{"formula": "ScGaN2", "sg": "P4/mmm", "xc": "MACE-MPA-0 (machine-learned potential)", "energy of formation [eV per atom]": -0.92}
{"formula": "CoFe", "sg": "Cmmm", "case": "+1.5% uniaxial strain along [100]", "xc": "DFT-PBEsol", "lattice constant a [Å]": 2.831, "lattice constant b [Å]": 3.976, "lattice constant c [Å]": 3.933, "density [g/cm³]": 8.610, "mean distance to the nearest neighbour [Å]": 2.423, "shortest distance from Fe to its first shell of neighbours [Å]": 2.423, "experiment": "unstrained CoFe (wairauite, Pm-3m): density = 8.23 g/cm³ (calculated from X-ray cell)"}
{"formula": "rock-salt zirconium mononitride", "sg": "Fm3̄m", "xc": "AM05", "remark": "without LO-TO splitting", "top optical phonon [cm⁻¹]": 497}
{"formula": "trigonal Bi₂SbTe₃", "sg": "P3m1", "xc": "PET-OMAD-S+D3(BJ) (machine-learned potential)", "volume [Å³ per atom]": 30.8}
{"formula": "hexagonal Tb₂CoAl", "sg": "P6₃cm", "xc": "DFT-PBE", "lattice constant a [Å]": 7.609, "lattice constant c [Å]": 10.15}
{"formula": "hexagonal niobium indium carbide", "sg": "P6₃/mmc", "case": "on the lattice of Hf2InC", "xc": "DFT-PBEsol", "density of states within about 0.2 eV of the Fermi level [states/eV per atom]": 0.541}
{"formula": "rhombohedral calcium titanium oxide", "sg": "R3m", "xc": "hybrid DFT (HSE06)", "calculated band gap [eV]": 3.86, "experiment": "CaTiO3 (Pnma): band gap = 3.49 eV"}
{"formula": "L10 NiFe", "sg": "P4/mmm", "case": "+3% uniaxial strain along [001]", "xc": "DFT-PBEsol", "mean transverse strain [%]": -1.105}
{"formula": "tetragonal Hf₃TiO₈", "sg": "I4̄2m", "case": "at 4 GPa", "xc": "DFT-PBEsol", "lattice constant a [Å]": 4.973, "lattice constant c [Å]": 10.24, "density [g/cm³]": 9.328, "mean distance to the nearest neighbour [Å]": 1.968, "shortest distance from O to its first shell of neighbours [Å]": 1.850, "longest distance from O to its first shell of neighbours [Å]": 2.162}
{"formula": "hexagonal W₂TaSnS₈", "sg": "P6̄m2", "xc": "r2SCAN+rVV10", "density of states within about 0.4 eV of the Fermi level [states/eV per atom]": 0.212}
{"formula": "trigonal TaNb₃S₄Se₄", "sg": "P3m1", "xc": "DFT (LDA)", "remark": "doubtful", "density of states within about 0.4 eV of the Fermi level [states/eV per atom]": 0.675}
{"formula": "BP", "sg": "P-6m2", "xc": "HSE03", "calculated band gap [eV]": 0.95, "experiment": "BP (adamantine, F-43m): band gap = 2.0 eV (300 K)"}
{"formula": "tetragonal TiNbS₄", "sg": "P4̄m2", "xc": "DFT-PBE", "energy of formation [eV per atom]": -0.78}
{"formula": "spinel magnesium orthogermanate", "case": "+1% biaxial strain in the (110) plane", "xc": "DFT-PBEsol", "volume [Å³ per atom]": 10.2, "experiment": "unstrained Mg2GeO4 (Fd-3m): volume = 10.01 Å³/atom (diffraction)"}
{"formula": "HfSiGe2", "sg": "P-4m2", "xc": "r2SCAN+SOC", "calculated band gap [eV]": 0.00}
{"formula": "kalsilite KAlSiO₄", "sg": "P31c", "case": "-3% biaxial strain in the (0001) plane, other dimensions held", "xc": "GLLB-SC", "mean electron mass [electron masses]": 0.54}
{"formula": "tetragonal CaMnFeP₂", "sg": "I4̄m2", "xc": "PET-OMat-S (machine-learned potential)", "shear modulus (Hill average) [GPa]": 78.17, "Young's modulus (Hill average) [GPa]": 178.5, "elastic constant C11 [GPa]": 236.0, "elastic constant C12 [GPa]": 57.73, "elastic constant C13 [GPa]": 34.90, "elastic constant C33 [GPa]": 96.56}
{"formula": "monoclinic Cd₃ZnTe₂Se₂", "sg": "Pm", "case": "-2.25% biaxial strain in the (001) plane, other dimensions held", "xc": "hybrid DFT (HSE06)", "calculated smallest direct gap [eV]": 1.446}
{"formula": "cubic LiMgAuSn", "sg": "F4̄3m", "xc": "PET-OMat-S (machine-learned potential)", "remark": "without LO-TO splitting", "top optical phonon [cm⁻¹]": 288}
{"formula": "trigonal Cd₂SSe", "sg": "P3m1", "case": "-1.2% biaxial strain in the (0001) plane", "xc": "PBE0", "calculated smallest direct gap [eV]": 2.076}
{"formula": "zinc-blende indium(III) phosphide", "xc": "DFT-PBE", "bulk modulus [GPa]": 59, "experiment": "bulk modulus = 71 GPa (from measured elastic constants)"}
{"formula": "delta′-dititanium nitride", "sg": "I4₁/amd", "case": "-3% biaxial strain in the (001) plane", "xc": "DFT-PBEsol", "lattice constant a [Å]": 3.983, "lattice constant c [Å]": 8.927, "density [g/cm³]": 5.148, "mean distance to the nearest neighbour [Å]": 1.999, "shortest distance from N to its first shell of neighbours [Å]": 1.999, "longest distance from N to its first shell of neighbours [Å]": 2.052, "experiment": "unstrained Ti2N (P42/mnm): density = 4.913 g/cm³ (X-ray density); unstrained Ti2N (δ, I41/amd): a = 4.149, c = 8.786 Å"}
{"formula": "W2MoN3", "sg": "P-6m2", "case": "+2% biaxial strain in the (0001) plane", "xc": "DFT-PBE", "volume [Å³ per atom]": 10.7}
{"formula": "SiGe", "sg": "P-6m2", "xc": "DFT (r2SCAN)", "lattice constant a [Å]": 3.906, "lattice constant c [Å]": 6.453, "density [g/cm³]": 3.922, "mean distance to the nearest neighbour [Å]": 2.381}